| compound | symmetry | system | lab value | method | remark | result |
|---|---|---|---|---|---|---|
| silver tin antimonide (Ag<sub>12</sub>Sn<sub>3</sub>Sb) | Pmm2, #25 | ε_[100] = -1.5%, uniaxial | - | r2SCAN meta-GGA | - | volume 18.9 A^3/atom |
| niobium molybdenum arsenide (NbMoAs<sub>2</sub>) | Pmm2, #25 | (010) in-plane biaxial strain of +2% | - | DFT (PBEsol) | - | volume 16.9 A^3/atom |
| ZnFeO2 | P4/mmm | - | - | r2SCAN meta-GGA | - | magnetic moment 1.01 μB/atom |
| rock-salt InAs | - | - | InAs (F-43m): volume 27.79 Å³/atom (diffraction) | PW91 | - | volume 23.8 A^3/atom |
| Pt<sub>2</sub>CuAl<sub>5</sub> intermetallic | Pm, #6 | (010) in-plane biaxial strain of +1.5% | - | r2SCAN meta-GGA | - | lattice parameter along the a axis 4.559 Å; cell parameter along the b axis 2.935 Å; lattice parameter c 8.957 Å; theoretical density 8.362 g/cm^3; nearest-neighbor distance averaged over all atoms 2.586 Å; minimum first-shell distance around Cu 2.623 Å |
| ordered PbHf<sub>0.5</sub>Ti<sub>0.5</sub>O<sub>3</sub> | P4/mmm, #123 | - | - | MACE-MPA-0 (machine-learned potential) | without LO-TO splitting | highest-frequency Γ mode without LO–TO splitting 718 cm⁻¹ |
| SbSeS | C2/m, #12 | pressurized to 1.5 GPa | - | HSE06 hybrid DFT | - | calculated E<sub>g</sub> 0.99 eV |
| ordered NiHf<sub>0.5</sub>Ti<sub>0.5</sub>O<sub>3</sub> | R3, #146 | - | - | PBEsol+U | - | highest spin magnetic moment among all atomic sites 1.798 Bohr magnetons |